First-principles data

compound; space group; system; functional; result; experiment
EuMg2Sb2; P-3m1; at 6 GPa; DFT-PBE; "unit-cell parameter a 4.563 Å; lattice parameter c 7.286 Å; mass per unit volume 5.613 g/cm³; ⟨d_NN⟩ 2.862 Å; mean Mg-site bond distance (CN = 4) 2.796 Å"; EuMg2Sb2 (P-3m1) at ambient pressure: a = 4.695, c = 7.724 Å (diffraction)
CdZrO2Br2; P4mm; -; DFT (LDA); volume 18.0 Å^3/atom; -